{"compound": "C15 NbCo2", "space_group": "Fd-3m", "method": "r²SCAN", "density [g/cm³]": 9.434, "mean distance to the nearest neighbour [Å]": 2.494, "lattice constant a [Å]": 6.670, "mean distance from Nb to its 16 nearest neighbours [Å]": 2.796, "experimental value": "a = 6.774 Å (diffraction)"}
{"compound": "PdPtAuZn", "space_group": "#123", "system": "superlattice period 2 + 2", "method": "r²SCAN", "density [g/cm³]": 15.33, "mean distance to the nearest neighbour [Å]": 2.760, "lattice constant a [Å]": 3.999, "lattice constant c [Å]": 15.28, "mean distance from Pd to its 12 nearest neighbours [Å]": 2.779, "mean distance from Pt to its 12 nearest neighbours [Å]": 2.793}
{"compound": "Co2Ni2In2BiSb", "space_group": "#6", "system": "superlattice period 2 + 2", "method": "r²SCAN", "density [g/cm³]": 9.486, "mean distance to the nearest neighbour [Å]": 2.553, "lattice constant a [Å]": 5.174, "lattice constant b [Å]": 3.921, "lattice constant c [Å]": 13.73, "β of the conventional cell [°]": 90.01}
{"compound": "ordered Mg0.5Zn1.5CoSn0.5Si0.5", "space_group": "#156", "system": "superlattice period 2 + 2", "method": "r²SCAN", "density [g/cm³]": 6.784, "mean distance to the nearest neighbour [Å]": 2.480, "lattice constant a [Å]": 4.099, "lattice constant c [Å]": 16.32, "mean distance from Si to its 3 nearest neighbours [Å]": 2.368, "mean distance from Sn to its 3 nearest neighbours [Å]": 2.370}
{"compound": "Zr2SiGe3", "space_group": "Amm2", "method": "r²SCAN", "density [g/cm³]": 6.699, "mean distance to the nearest neighbour [Å]": 2.754, "lattice constant a [Å]": 4.841, "lattice constant b [Å]": 4.748, "lattice constant c [Å]": 9.239, "mean distance from Zr to its 10 nearest neighbours [Å]": 2.933}
{"compound": "MgSnO3", "space_group": "Cmcm", "method": "r²SCAN", "density [g/cm³]": 5.864, "mean distance to the nearest neighbour [Å]": 2.062, "lattice constant a [Å]": 2.997, "lattice constant b [Å]": 9.774, "lattice constant c [Å]": 7.386, "mean distance from Sn to its 6 nearest neighbours [Å]": 2.075}
{"compound": "La2Pt2CuAuZn4", "space_group": "#115", "system": "superlattice period 1 + 1", "method": "r²SCAN", "density [g/cm³]": 10.18, "mean distance to the nearest neighbour [Å]": 2.685, "lattice constant a [Å]": 4.168, "mean distance from Au to its 4 nearest neighbours [Å]": 2.542, "mean distance from Cu to its 4 nearest neighbours [Å]": 2.542}
{"compound": "MgZnC", "space_group": "F-43m", "system": "1 + 1 superlattice", "method": "GGA-PBEsol", "density [g/cm³]": 4.694, "mean distance to the nearest neighbour [Å]": 2.269, "lattice constant a [Å]": 5.240, "mean distance from Mg to its 4 nearest neighbours [Å]": 2.269, "mean distance from Zn to its 4 nearest neighbours [Å]": 2.269}
{"compound": "In2Cu5Ir5", "space_group": "P2/c", "system": "2 + 2 superlattice", "method": "r²SCAN", "density [g/cm³]": 14.37, "mean distance to the nearest neighbour [Å]": 2.588, "lattice constant a [Å]": 13.21, "lattice constant b [Å]": 5.490, "lattice constant c [Å]": 4.807, "β of the conventional cell [°]": 90.10}
{"compound": "YAgO2", "space_group": "P63/mmc", "method": "HSE06", "density [g/cm³]": 5.760, "mean distance to the nearest neighbour [Å]": 2.114, "lattice constant a [Å]": 3.505, "lattice constant c [Å]": 12.40, "mean distance from Ag to its 2 nearest neighbours [Å]": 2.061}
{"compound": "LaPrFe2Ge6", "space_group": "Pmn21", "system": "2 + 2 superlattice", "method": "GGA-PBEsol", "density [g/cm³]": 7.656, "mean distance to the nearest neighbour [Å]": 2.438, "lattice constant a [Å]": 4.267, "lattice constant b [Å]": 8.542, "lattice constant c [Å]": 9.846, "mean distance from Pr to its 17 nearest neighbours [Å]": 3.249}
{"compound": "InAlNSb", "space_group": "#115", "method": "r²SCAN", "density [g/cm³]": 5.728, "mean distance to the nearest neighbour [Å]": 2.238, "lattice constant a [Å]": 3.320, "lattice constant c [Å]": 14.60, "mean distance from N to its 4 nearest neighbours [Å]": 2.074}
{"compound": "AgCu3Au3In", "space_group": "P-6m2", "system": "3 + 3 superlattice", "method": "r²SCAN", "density [g/cm³]": 13.07, "mean distance to the nearest neighbour [Å]": 2.675, "lattice constant a [Å]": 5.680, "lattice constant c [Å]": 13.69, "mean distance from Cu to its 12 nearest neighbours [Å]": 2.745, "mean distance from Au to its 12 nearest neighbours [Å]": 2.897}
{"compound": "CsGdSeS", "space_group": "#10", "system": "superlattice period 1 + 1", "method": "GGA-PBEsol", "density [g/cm³]": 5.495, "mean distance to the nearest neighbour [Å]": 2.975, "lattice constant a [Å]": 7.200, "lattice constant b [Å]": 4.158, "lattice constant c [Å]": 8.448, "β of the conventional cell [°]": 106.5}
{"compound": "Rh2Ag", "space_group": "#164", "method": "r²SCAN", "density [g/cm³]": 11.72, "mean distance to the nearest neighbour [Å]": 2.661, "lattice constant a [Å]": 2.733, "lattice constant c [Å]": 6.870, "mean distance from Rh to its 12 nearest neighbours [Å]": 2.738}
{"compound": "ordered Sc0.5In0.5N", "space_group": "#31", "system": "superlattice period 2 + 2", "method": "r²SCAN", "density [g/cm³]": 5.174, "mean distance to the nearest neighbour [Å]": 2.117, "lattice constant a [Å]": 3.508, "lattice constant b [Å]": 6.952, "lattice constant c [Å]": 4.943, "mean distance from In to its 4 nearest neighbours [Å]": 2.172}